We ran GGA-PBE on TiSnS4 [Imma, No. 74] (remark: without LO-TO splitting) and found that its highest phonon wavenumber at q = 0 (without LO–TO splitting) is 342 cm^-1. We ran GGA-PBE on B2 RhAl [Pm-3m, No. 221] and found that its mean magnitude of the group velocity on the Fermi surface is 5.401 10⁵ m/s, its Hill shear modulus is 90.58 GPa, its modulus of elasticity (Hill average) is 234.9 GPa, its elastic constant C11 is 285.4 GPa, its elastic constant C12 is 145.9 GPa and its elastic constant C44 is 107.9 GPa. When Sr2MnFeO6 [P4/mmm, No. 123] is calculated with PET-OMat-S (machine-learned potential), the Hill shear modulus is 85.76 GPa, the modulus of elasticity (Hill average) is 209.0 GPa, the elastic constant C11 is 234.3 GPa, the elastic constant C12 is 68.75 GPa, the elastic constant C13 is 71.14 GPa and the elastic constant C33 is 222.8 GPa. We ran r²SCAN on cubic SrHfO3 [Pm-3m] and found that its calculated band gap is 4.29 eV. Measurements on it find a band gap of 6.1 eV (cubic perovskite). We ran SevenNet-0 (machine-learned potential) on TaNbMn4 [F-43m, No. 216] and found that its isotropic aggregate VP is 4.738 km/s, its polycrystalline transverse sound velocity is 1.552 km/s and its Debye temperature from elastic constants is 222.0 K. When AgBiO2 [Pmc21, No. 26] is calculated with HSE06@PBE, the calculated Eg^dir is 1.686 eV. We ran GGA-PBE on Hf3VAlSi3 [Pm, No. 6] and found that its average DOS within approximately ±0.2 eV of the Fermi level is 0.330 states/eV per atom. When HfMoCN [R3m] is calculated with PET-MAD-S 1.6 (machine-learned potential), the elastic constant C44 is 153.5 GPa, the νH is 0.302, the isotropic aggregate VP is 6.173 km/s, the polycrystalline transverse sound velocity is 3.289 km/s and the Debye temperature from elastic constants is 490.8 K. We ran GGA-PBE on ScInN2 [P4/mmm, No. 123] and found that its average volume per atom is 12.3 A^3/atom. When TiTaAl4 [Imma] (+2.4% biaxial strain in the (100) plane) is calculated with GGA-PBEsol, the unit-cell edge length a is 3.860 Å, the cell parameter along the b axis is 4.028 Å, the cell length c is 24.94 Å, the density is 5.769 g/cm³, the avg. NN distance rNN is 2.729 Å and the minimum first-shell distance around Ta is 2.742 Å. We ran MACE-MPA-0+D3(BJ) (machine-learned potential) on Rb3Ge3Br2ClI6 [Cm] (+0.75% biaxial strain in the (001) plane) and found that its strain energy Es is 0.312 meV atom⁻¹ and its average in-plane stress (tensile positive) is 0.166 GPa. We ran rev-vdW-DF2 on AgGaSeTe [Cm, No. 8] and found that its formation energy per atom is -0.11 eV/atom. When InGaAlP3 [Imm2] (+3% biaxial strain in the (001) plane, other dimensions held) is calculated with GGA-PBEsol (remark: doubtful), the εs is 13.4. We ran PET-MAD-S 1.6 (machine-learned potential) on BiCl3 [Pm-3m] (+2% biaxial strain in the (001) plane, other dimensions held) and found that its strain energy Es is 8.914 meV atom⁻¹ and its average in-plane stress (tensile positive) is 1.715 GPa. We ran HSE03 on CdI2-type MgI2 [P-3m1] (+1.6% biaxial strain in the (0001) plane, other dimensions held) and found that its calculated band gap is 4.15 eV. When InGa5P3As3 [P3m1, No. 156] (under 4.5 GPa) is calculated with PBE0@PBE, the calculated Eg^dir is 2.268 eV. We ran PET-OMat-S+D3(BJ) (machine-learned potential) on In3P2As [P3m1, No. 156] ((0001)-plane biaxial strain: +0.75%) (remark: without LO-TO splitting) and found that its highest phonon wavenumber at q = 0 (without LO–TO splitting) is 318 cm^-1. We ran LDA on NbRe3S6Se2 [P3m1] (remark: doubtful) and found that its maximum atom-resolved spin moment is 0.000 Bohr magnetons. When Ag2PbO2 [C2/c, No. 15] ((001)-plane biaxial strain: +1.5%) is calculated with GGA-PBE, the unit-cell edge length a is 8.929 Å, the cell parameter along the b axis is 9.266 Å, the cell length c is 6.269 Å, the density is 7.966 g/cm³, the avg. NN distance rNN is 2.143 Å and the minimum first-shell distance around Pb is 2.280 Å. As measured, Ag2PbO2 (C2/c) has b = 8.704 Å (crystal structure refinement, on the paper's own axes). When Bi2WO6 [Cmce] (-1% uniaxial strain along [001]) is calculated with PET-OMat-S (machine-learned potential), the strain energy Es is 0.840 meV atom⁻¹ and the uniaxial stress (tension positive) is -1.891 GPa. When Ba2CaWO6 [I4/m, No. 87] is calculated with vdW-DF-C09, the elastic constant C33 is 239.7 GPa, the elastic constant C44 is 28.52 GPa and the νH is 0.318. We ran GGA-PBE on La5Ni6Cd11 [Cmmm] and found that its formation energy per atom is -0.31 eV/atom. We ran GGA-PBE on a sheet of ZnSiS3 and found that its average DOS within approximately ±0.2 eV of the Fermi level is 0.226 states/eV per atom. We ran SevenNet-l3i5+D3(BJ) (machine-learned potential) on CsSrCl3 [Cmcm, No. 63] ((100)-plane biaxial strain: -0.75%) and found that its average volume per atom is 33.6 A^3/atom.